Calculated properties

Crystal, Space group, System, measured, Theory, Remark, Result
Cd₂SnSiN₄, No. 7, in the unit cell of Zn₂SnSiN₄, -, LAK, -, computed minimum direct band gap 1.829 eV
FeCoB₂, No. 31, -, -, PET-OMat-S (machine-learned potential), -, GH 139.8 GPa; isotropic Young's modulus in the Voigt–Reuss–Hill (VRH) scheme 358.7 GPa
EuPt₅Bi, No. 148, -, -, PBE+U, -, largest local spin magnetic moment μ_spin 6.690 Bohr magnetons
1T-tantalum(IV) selenide, No. 164, in the unit cell of HfSe₂, "unstrained TaSe2 (P63/mmc): band gap 0 eV (a metal, no gap)", LDA, -, computed energy gap 0.0 eV
Bi₂FeAlO₆, No. 146, "biaxial ε∥ = +1.6%, (112̄0) plane", -, revTPSS, -, total magnetic moment per atom 0.5 μB per atom
Co₂NiSi₆, No. 63, -, -, PBE, doubtful: it includes the strain energy of another functional's geometry, relative energy E_rel (reference: I4/mmm ordering) -3.066 meV atom⁻¹
indium(II) sulfide, -, "ultrathin sheet, in the unit cell of InSe", -, PBE, -, EA 5.3 eV
zinc-blende InP, F-43m, -1% biaxial strain in the (001) plane, "unstrained InP (sphalerite, F-43m): hole mass 0.4 m_e", PBE+D4, -, mh* (harmonic average over directions) 0.127 m₀; strain energy per atom 1.398 meV atom⁻¹; mean in-plane stress (negative in compression) -0.879 GPa
GaAlAsSb, No. 156, sheared by +1.8% between the [11̄00] and [0001] axes, -, LAK, doubtful: so small a gap may close between the k-points, computed energy gap 0.0 eV
Sn₄GeC₃, No. 215, -, -, PBEsol, -, average volume per atom 19 Å³ per atom
Pb₂HfTiO₆, No. 25, -, -, RPBE, doubtful, mh* (harmonic average over directions) 0.567 m₀
PtNiCuAl3, P3m1, -, -, MACE-MPA-0 (machine-learned potential), -, c44 34.08 GPa; Poisson's ratio (Hill) 0.400; vL (polycrystal) 4.957 km/s; polycrystalline shear wave velocity 2.025 km/s; θD from elastic constants 288.6 K